DFT results

* trigonal MgZnTe2(11-20) surface (#156), t_film = 6.6 Å: HSE06@PBE computed smallest direct gap 3.155 eV
* W2MoS3Se3 (Cm), sheet, 1 layer: DFT-LDA computed smallest direct gap 1.737 eV
* orthorhombic Ta2O5 (#59): HSE06@PBE computed smallest direct gap 4.542 eV [lab value: Ta2O5 (Amm2): band gap = 4.0 eV (powder, diffuse reflectance)]
* orthorhombic ZrTi3O8(100) surface (#65), t_film = 9.7 Å: HSE computed smallest direct gap 3.083 eV
* cubic ZrOS: HSE06@PBE computed smallest direct gap 4.478 eV
* monoclinic WMoS3Se (#8): PBE+D3(BJ) computed smallest direct gap 1.503 eV
* trigonal Ga3ScAl2N6 (#157): HSEsol computed smallest direct gap 4.051 eV
* monoclinic In2GaAsP2(010) surface (#9), t_film = 6.2 Å: HSEsol computed smallest direct gap 1.475 eV
* ferroelectric LiNbO3(11-20) surface (#161), t_film = 7.6 Å: r²SCAN computed smallest direct gap 3.051 eV [lab value: bulk LiNbO3 (R3c): smallest direct gap = 3.8 eV (single crystal, optical absorption)]
* monoclinic ZrSnS2Se2 (#6), two-dimensional (2D) nanosheet, 3 ML: HSE (remark: doubtful: the gap is so narrow that the bands may be crossed or inverted) computed smallest direct gap 0.870 eV
* rhombohedral InSe (#160), two-dimensional (2D) nanosheet, 1 layer thick: PBE+D4 computed smallest direct gap 1.695 eV [lab value: bulk InSe (rhombohedral, R3m): smallest direct gap = 1.35 eV]
* Na2LiGaAs2 (Cmce), (110) surface, 4.6 Å film: GGA-PBE computed smallest direct gap 1.031 eV
* Y2Si3N4O3 (P-421m), (100) surface, 7.6 Å film: GGA-PBE computed smallest direct gap 1.435 eV
* WMoTe4 (Pmma), sheet, 3 layers: HSE computed smallest direct gap 1.394 eV
* diamond cubic Si(001) surface, 13.6-Å-thick slab passivated with hydrogen: GGA-PBEsol computed smallest direct gap 0.910 eV [lab value: bulk Si (Fd-3m): smallest direct gap = 3.4 eV (300 K)]
* monoclinic SnPtS4 (#10), two-dimensional (2D) nanosheet, 1 layer thick: HSE06@PBE computed smallest direct gap 2.567 eV
* GaAl4Sb5 (Imm2): HSE06@PBE computed smallest direct gap 1.742 eV [lab value: Al0.8Ga0.2Sb (alloy, F-43m): band gap = 1.49 eV (300 K, cast ingot, p-type 8.6e17 to 2.8e18 cm-3, optical)]
* Cs2SnI6 double perovskite(111) surface, t_film = 7.0 Å: GGA-PBE computed smallest direct gap 0.717 eV
* trigonal GeSi2(11-20) surface (#164), 3.9-Å-thick slab passivated with hydrogen: SCAN computed smallest direct gap 2.336 eV
* monoclinic SnSSe (#11), two-dimensional (2D) nanosheet, 1 layer thick: DFT-LDA computed smallest direct gap 0.943 eV
* InGaAlSb3 (P3m1), (11-20) surface, 8.9 Å film: DFT-LDA computed smallest direct gap 1.104 eV
* monoclinic YSc2InN4(010) surface (#12), t_film = 6.6 Å: GGA-PBEsol computed smallest direct gap 1.064 eV
* wurtzite MgTe(11-20) surface, t_film = 11.5 Å: r²SCAN computed smallest direct gap 3.305 eV [lab value: bulk MgTe (β, wurtzite, P63mc): band gap = 3.49 eV (direct)]
* hexagonal InGa2P3(10-10) surface (#186), t_film = 10.2 Å: HSE06@PBE computed smallest direct gap 1.829 eV